Simulation summary

| Crystal | Symmetry | System | observed | Functional | Remark | Result |
|---|---|---|---|---|---|---|
| TaW | Cmmm | (100) surface, 8.1 Å film | - | DFT-r2SCAN | - | density of states within about 0.2 eV of the Fermi energy 1.016 states/eV per atom |
| Mn3CoPt2Ni2 | #12 | - | - | DFT-PBEsol | - | density ρ 12.11 g cm⁻³; avg. NN distance r_NN 2.585 Å; lattice parameter a 8.856 Å; unit-cell parameter b 5.338 Å; lattice parameter c 5.259 Å; cell angle beta (conventional cell) 126.2 deg |
| Mg3Zn4O7 | #160 | neutral magnesium vacancy (site 2 of 3), vs. pure elements, 42 atoms/cell | - | DFT-PBEsol | - | defect formation enthalpy ΔH_f 8.53 eV |
| wolframite InTaO4 | #13 | (001) facet, 10.4 Å thick film | - | r2SCAN+rVV10 | - | surface energy 1.75 J/m^2 |
| Pd2Al3 | #12 | neutral palladium vacancy, 30-atom simulation cell, -1.5% equibiaxial strain parallel to (11-20) | - | DFT-PBEsol | - | density of states within about 0.4 eV of the Fermi energy 0.278 states/eV per atom |
| HfZrSe4 | R-3m | (11-20) surface, 7.4 Å film | - | DFT-PBE | - | calculated E_gap 0.00 eV |
| zinc-blende GaP | F-43m | (110) surface, 11.5 Å film | electron affinity 3.74 eV ((110) face, photoemission ionisation energy less the band gap) | DFT-r2SCAN | - | CBM depth below vacuum 4.18 eV |
| Al2SeS | #156 | two-dimensional structure, layer count 4 | - | r2SCAN+D3(BJ) | doubtful | ionization energy 5.87 eV |
| WMoC2 | #164 | (10-10) facet, 5.1 Å thick film | - | DFT-PBE | - | surface energy 2.44 J/m^2 |
| PbSn4Se5 | #139 | (100) facet, 4.3 Å thick film | - | DFT-PBE | - | avg. NN distance r_NN 2.796 Å; separation of the film's two opposite outermost atomic planes 2.156 Å; min. internuclear distance 2.784 Å |
| Fe | - | slab cut parallel to the (001) plane, around 8 angstroms thick, outermost iron swapped out for nickel | - | DFT-PBEsol | doubtful: the cells may be in different spin or electronic states, so their differences needn't come from the stated change | work function φ 4.72 eV |
| zinc blende CdTe | - | neutral tellurium vacancy, supercell of 32 atoms, under tellurium-rich conditions | - | DFT-r2SCAN | doubtful | defect formation enthalpy ΔH_f 2.85 eV |
| WO3 | #221 | neutral oxygen vacancy, 32-atom simulation cell | - | TPSS | doubtful: the moment doesn't fit the electron count, so bands are partly filled on this k-mesh | net spin magnetic moment per cell 0.665 μB; highest spin moment of any atom 0.143 μB |
| SrCo2As2 | #139 | (101) facet, 11.3 Å thick film | - | AM05 | - | calculated E_gap 0.00 eV |
| Cu2SnBi | P-6m2 | - | - | PBE+D3 | doubtful: it includes the strain energy of another functional's geometry | formation energy from the elements 0.05 eV atom⁻¹ |
| cristobalite-type GeO2 | #92 | - | a = 4.99, c = 7.06 Å (α-cristobalite type); GeO2 (phase not stated): density 4.228 g/cm³ (298 K) | DFT-PBEsol | - | density ρ 3.893 g cm⁻³; avg. NN distance r_NN 1.754 Å; lattice parameter a 4.983 Å; lattice parameter c 7.190 Å; average distance from Ge to its 4 nearest neighbors 1.756 Å |